According to LDA, D019 MoCo3 has a D(E) averaged from about 0.4 eV below to about 0.4 eV above E_F of 1.016 states/eV per atom, a spin polarization near the Fermi level of -1.68 % and a maximum local spin moment of 0.191 μ_B.
According to LDA, Hg2ZnSeTe2 in Imm2 (uniaxial strain ε = -3.6% along [100]) has a strain energy of 6.260 meV per atom and an axial stress under uniaxial loading (tensile positive) of -1.874 GPa.
According to SevenNet-l3i5 (machine-learned potential), Ta5Re in P4/mmm has an elastic tensor component C44 of 19.28 GPa, a Poisson's ratio (Voigt–Reuss–Hill average) of 0.446, a longitudinal sound velocity v_l (polycrystalline) of 3.833 km/s, an aggregate shear-wave velocity V_S of 1.201 km/s and a Debye temperature Θ_D from the average sound velocity of 156.6 K.
At the HSE06 level, B4Al2PSb5 in P3m1 (remark: doubtful: it includes the strain energy of another functional's geometry) shows an E_f of 0.17 eV/atom.
At the PBEsol level, Ag2HgPbSTe3 in Cm shows a D(E) averaged from about 0.2 eV below to about 0.2 eV above E_F of 0.307 states/eV per atom, a G_VRH of 10.65 GPa, an E_Hill of 29.63 GPa, a Poisson's ratio (Voigt–Reuss–Hill average) of 0.391, a longitudinal sound velocity v_l (polycrystalline) of 2.934 km/s and an aggregate shear-wave velocity V_S of 1.240 km/s.
According to MACE-MPA-0 (machine-learned potential), ScGeIO6 in P312 has a lowest optical phonon frequency at Γ (imaginary shown as negative) of -120.4 1/cm.
According to r²SCAN+SOC, AuCu2AsTe4 in I-42m has an E_f of -0.03 eV/atom.
At the MACE-MPA-0 (machine-learned potential) level, Hf6N2O in P-31m shows an E_f of -1.47 eV/atom.
According to r²SCAN+rVV10, Mn2Ru4Al3In3 in I4/mmm (in the Mn2Fe4Al3In3 lattice) has a calculated energy band gap of 0.00 eV.
At the PBEsol level, Mg3Co2Ga in P4/mmm shows a compression modulus of 73 GPa.
At the r²SCAN+rVV10 level, TiCr3 in Immm shows a D(E) averaged from about 0.2 eV below to about 0.2 eV above E_F of 0.809 states/eV per atom and a Fermi velocity averaged over the Fermi surface of 3.473 10⁵ m/s.
At the PBEsol level, potassium aurate in C2/m (remark: doubtful: two programs disagree under PBEsol) shows an E_f of -0.86 eV/atom.
According to SevenNet-l3i5 (machine-learned potential), full-Heusler ScPd2Sn has an E_f of -0.87 eV/atom.
According to SevenNet-l3i5 (machine-learned potential), NaLiSe2 in P-6m2 has a mean atomic volume of 23.2 Å3/atom.
At the OFR2 level, Ba2Zn in I4/mmm shows a calculated energy band gap of 0.00 eV.
At the r²SCAN level, In5P2AsSb2 in R3m (remark: without LO-TO splitting) shows a maximum zone-center phonon frequency (no LO-TO splitting) of 312 1/cm.
At the PBEsol level, Ti2FeIr2PdAl2 in P-4m2 ((001) biaxial strain, ε = -2%) shows a D(E) averaged from about 0.2 eV below to about 0.2 eV above E_F of 0.422 states/eV per atom, a spin polarization near the Fermi level of -8.13 %, a maximum local spin moment of 0.425 μ_B, a strain energy of 3.662 meV per atom and an avg. in-plane stress (+ = tension) of -1.633 GPa.
At the PBEsol level, Hf4ZnP in I422 shows a compression modulus of 140 GPa.
According to PBEsol, B31 nickel monosilicide ((100) biaxial strain, ε = +1%) (remark: without LO-TO splitting) has a maximum zone-center phonon frequency (no LO-TO splitting) of 405 1/cm. Experiment gives NiSi (Pnma) a highest zone-centre phonon of 398 cm⁻¹ (film, Raman scattering at room temperature).
According to r²SCAN, LaCuTe in P4/nmm has a mean atomic volume of 27.9 Å3/atom.
According to PBEsol, SrMgSe2 in R3m has a compression modulus of 53 GPa.
At the r²SCAN level, SiGe in Fmmm ((001) biaxial strain, ε = -0.5%) shows a mean atomic volume of 22.4 Å3/atom.
At the PET-MAD-S 1.6 (machine-learned potential) level, A15 V3Au in Pm-3n ((110) biaxial strain, ε = -0.8%) (remark: without LO-TO splitting) shows a maximum zone-center phonon frequency (no LO-TO splitting) of 257 1/cm.
At the PBEsol level, MgTaI4 in R-3m (remark: doubtful: it includes the strain energy of another functional's geometry) shows an E_f of -0.64 eV/atom.